H3PO4 (P21/c) / r²SCAN+D3 / lattice constant a 5.661 Å / b lattice parameter 4.758 Å / lattice parameter c 11.397 Å / ∠(a, c) 94.84 °
NiO (Fm-3m) / r²SCAN / lattice constant a 4.165 Å [expt.: a = 4.177 Å (diffraction)]
C14 HfAl2 / BEEF-vdW / lattice constant a 5.247 Å / lattice parameter c 8.688 Å [expt.: a = 5.241, c = 8.674 Å (powder X-ray diffraction)]
δ′-LiAl3 (Pm-3m) / PBE+D3 / lattice constant a 3.963 Å [expt.: a = 4.01 Å (δ' (L1_2), precipitate in Al-Li alloys)]
YbTe (Fm-3m) / HSEsol / lattice constant a 6.309 Å [expt.: a = 6.375 Å (rock salt)]
c-Zr3N4 (I-43d) / RPBE / lattice constant a 6.836 Å [expt.: a = 6.74 Å (cubic (c-Zr3N4))]
Heusler Ni2HfAl / RPBE / lattice constant a 6.145 Å [expt.: a = 6.08 Å]
β-MgMoO4 (C2/m) / HSE06 / lattice constant a 10.301 Å / lattice parameter c 7.028 Å / ∠(a, c) 106.64 °
chalcopyrite CdGeAs2 / HSE06+D3 / lattice constant a 5.902 Å / lattice parameter c 11.139 Å [expt.: a = 5.943, c = 11.217 Å (chalcopyrite, 298 K)]
Li3NiCoMnO6 (C2) / rVV10 / lattice constant a 5.024 Å / b lattice parameter 8.698 Å / lattice parameter c 5.032 Å / ∠(a, c) 109.57 °
EuVO4 (I41/amd) / PBEsol / lattice constant a 7.233 Å / lattice parameter c 6.322 Å [expt.: a = 7.237, c = 6.367 Å (zircon)]
eta-AuSn4 (Ccce) / vdW-DF2 / lattice constant a 6.880 Å / b lattice parameter 12.791 Å / lattice parameter c 6.912 Å [expt.: a = 6.516 Å (298 K, Bond X-ray diffractometry, on the paper's own axes)]
alpha-B6O / revTPSS / lattice constant a 5.373 Å / lattice parameter c 12.268 Å [expt.: a = 5.374, c = 12.331 Å (diffraction)]
thiospinel CuRh2S4 / revTPSS / lattice constant a 9.792 Å [expt.: a = 9.72 Å (spinel)]
NaCl-type CeS / PBE+D3 / lattice constant a 5.618 Å [expt.: a = 5.77 Å (NaCl type)]
rock-salt CaS (Fm-3m) / rev-vdW-DF2 / lattice constant a 5.660 Å [expt.: a = 5.689 Å (powder, X-ray diffraction)]
cubic CoSe2 (Pa-3) / BEEF-vdW / lattice constant a 5.924 Å [expt.: a = 5.859 Å]
full-Heusler Co2FeGa / r²SCAN / lattice constant a 5.677 Å [expt.: a = 5.751 Å (powder X-ray diffraction)]
Re4Si7 (Cm) / MS2 / lattice constant a 23.077 Å / b lattice parameter 3.128 Å / lattice parameter c 8.286 Å / ∠(a, c) 92.69 °
chalcopyrite LiGaTe2 (I-42d) / r²SCAN+D3 / lattice constant a 6.317 Å / lattice parameter c 11.759 Å [expt.: a = 6.338, c = 11.701 Å (chalcopyrite, 300 K, powder XRD)]
rock-salt YbSe (Fm-3m) / SCAN / lattice constant a 5.782 Å [expt.: a = 5.933 Å (B1)]
h-HoMnO3 / vdW-DF-cx / lattice constant a 6.045 Å / lattice parameter c 11.429 Å [expt.: a = 6.134, c = 11.41 Å (hexagonal, LuMnO3 type, prepared at 1400 °C, air-quenched)]
Na2MnGe2Se6 (I4/mcm) / revPBE / lattice constant a 8.182 Å / lattice parameter c 19.452 Å [expt.: a = 7.772, c = 19.077 Å (153 K, diffraction)]
delafossite CuInO2 (R-3m) / SCAN / lattice constant a 3.303 Å / lattice parameter c 17.259 Å [expt.: a = 3.292, c = 17.388 Å (delafossite)]
3C-SiC (F-43m) / revTPSS / lattice constant a 4.357 Å [expt.: a = 4.35 Å (fcc)]
calcite-type VBO3 / vdW-DF-cx / lattice constant a 4.614 Å / lattice parameter c 14.396 Å [expt.: a = 4.573, c = 14.32 Å (diffraction)]
SrB4O7 (Pmn21) / B3LYP / lattice constant a 10.814 Å / b lattice parameter 4.459 Å / lattice parameter c 4.267 Å [expt.: a = 10.706, b = 4.431, c = 4.237 Å (diffraction, on the paper's own axes)]
CdSiP2 (I-42d) / HSE06 / lattice constant a 5.692 Å / lattice parameter c 10.489 Å [expt.: a = 5.678, c = 10.423 Å (tetragonal)]
Cs3Bi2I6Cl3 (P-3m1) / vdW-DF3-opt2 / lattice constant a 8.207 Å / lattice parameter c 9.923 Å [expt.: a = 8.244, c = 10.034 Å (trigonal layered <111> halide perovskite, 300 K, synchrotron powder XRD refinement)]
ZnS2 (Pa-3) / r²SCAN-L / lattice constant a 5.957 Å [expt.: a = 5.954 Å (pyrite, synthesized under high pressure)]
orthorhombic perovskite SmFeO3 / r²SCAN / lattice constant a 5.624 Å / b lattice parameter 7.690 Å / lattice parameter c 5.369 Å [expt.: a = 5.592, b = 7.708, c = 5.399 Å (296 K, diffraction, on the paper's own axes)]
AlB2-type NbB2 (P6/mmm) / SCAN / lattice constant a 3.093 Å / lattice parameter c 3.333 Å [expt.: a = 3.089, c = 3.3 Å (ε, AlB2 type)]